Q: What does LDA give for ReWTe4 [P-6m2]?
A: The density of states within about 0.2 eV of the Fermi level is 0.571 states/eV per atom.

Task: estimate the PBE+D3(BJ) result for TaMoP2Cl2 [P-6m2].
Answer: energy of formation -0.4 eV/atom

Q: What does MACE-MPA-0 (machine-learned potential) give for CoNiB [Fmmm] (pressure: 16 GPa)?
A: The volume is 8 Å³/atom.

Q: What does GLLB-SC give for ScIn2GaN4 [P3m1] ((0001) biaxial strain, ε∥ = +2.4%, ε⊥ = 0)?
A: The hole mass (harmonic mean over directions) is 0.796 m_e.

Q: What does PBE give for Pb3Se2Te [C2/c]?
A: The density is 7.930 g/cm³, the mean distance to the nearest neighbour is 3.111 Å, the lattice constant a is 7.740 Å, the lattice constant b is 13.45 Å, the lattice constant c is 7.745 Å and the β of the conventional cell is 109.5 °.

Task: estimate the optB86b-vdW result for GeNb3C3Sn [P3m1].
Answer: density of states within about 0.2 eV of the Fermi level 0.482 states/eV per atom

Task: estimate the PBE result for Mn3Fe3Sn2N2 [P-4m2].
Answer: density of states within about 0.2 eV of the Fermi level 0.843 states/eV per atom, spin polarisation near the Fermi level -0.58 % and largest spin moment on one atom 2.187 μB

When Ge (Ia-3) is measured, the density is 5846 kg/m³ (δ, cubic, metastable, decompressed from high pressure) and a = 6.932 Å.
Task: estimate the PBEsol result for BC8 Ge.
Answer: density 5.778 g/cm³, mean distance to the nearest neighbour 2.453 Å, lattice constant a 6.938 Å and shortest distance from Ge to another atom 2.453 Å

Q: What does MACE-MPA-0 (machine-learned potential) give for InScN2 [P3m1]?
A: The volume is 15 Å³/atom.

Task: estimate the PBEsol result for ScAlO3 [R-3c].
Answer: computed smallest direct gap 3.958 eV

Q: What does PBE give for ZrTa7Si8 [Amm2]?
A: The computed band gap is 0.0 eV.

Experimentally, NiO (R-3m) has a shear modulus of 90.5 GPa (trigonal, single crystal, 296 K, Hill average from single-crystal constants, ultrasonic pulse), a Young's modulus of 231.9 GPa (single crystal, 298 K, Voigt-Reuss-Hill average of measured pseudocubic elastic constants), a Poisson's ratio of 0.278 (trigonal, single crystal, 296 K, Hill average from single-crystal constants, ultrasonic pulse), a longitudinal speed of sound of 6.58 km/s (trigonal, single crystal, 296 K, Hill average from single-crystal constants, ultrasonic pulse), a transverse speed of sound of 3.614 km/s (trigonal, single crystal, 300 K, Hill average from single-crystal constants, ultrasonic pulse) and a Debye temperature of 571.8 K (trigonal, single crystal, 300 K, from elastic constants, ultrasonic pulse).
Task: estimate the MACE-MPA-0 (machine-learned potential) result for NiO [R-3m].
Answer: shear modulus (Hill average) 116.8 GPa, Young's modulus (Hill average) 293.1 GPa, Poisson's ratio (Hill average) 0.255, longitudinal speed of sound in a polycrystal 7.409 km/s, transverse speed of sound in a polycrystal 4.250 km/s and elastic Debye temperature 661.6 K